DFT results

[HSE06] ordered In0.5Ga0.5P0.5Sb0.5 (Pmm2, #25): lowest optical phonon at the zone centre (negative if imaginary) = 36.18 cm⁻¹
[HSE06+BSE] calcium zirconium hafnium oxide CaZrHf2O7 (C2, #5), ε_biax = +1% in the (001) plane: binding energy of the lowest direct exciton = 0.942 eV, energy of the lowest bright exciton = 5.370 eV, refractive index at 589 nm with excitons = 2.013
[GGA-PBEsol] hexagonal MnCoGe, +1.5% strain applied along the [11-20] axis: net magnetic moment = 0.93 μB/atom; vs expt.: unstrained MnCoGe (Ni2In type, P63/mmc): saturation moment per atom 0.9 μB
[MACE-MPA-0 (machine-learned potential)] MoPtNi2 (Pmm2) (remark: without LO-TO splitting): highest zone-center phonon frequency = 214 cm-1
[GGA-PBEsol] Ag3AsSe4 (P-43m): lowest optical phonon at the zone centre (negative if imaginary) = 14.36 cm⁻¹
[HISS] PbSiP2 (I-42d, #122): volume = 22.3 Å³/atom
[r²SCAN] CsCl-type RhIn (Pm-3m), +1.6% biaxial strain in the (110) plane: volume = 16.7 Å³/atom; vs expt.: unstrained RhIn (Pm-3m): volume 16.32 Å³/atom (diffraction)
[r²SCAN] Sr2Cr3As2O2 (I-4m2, #119), at 8 GPa: change in volume = -8.588 %
[HSE06] TiTaIn2 intermetallic (P4/mmm, #123) (remark: doubtful): mean Fermi velocity = 5.821 10⁵ m/s
[MACE-MPA-0 (machine-learned potential)] In2AlGaB2N6 (P1), at 3 GPa: volume = 11.1 Å³/atom
[r²SCAN] ordered GaP0.5Sb0.5 (R3m, #160), ε_biax = -1.2% in the (0001) plane: energy relative to the unstrained cell = 3.329 meV/atom, mean in-plane stress, positive in tension = -1.855 GPa
[r²SCAN] K2Zn2AsSb (P-6m2): volume = 28.8 Å³/atom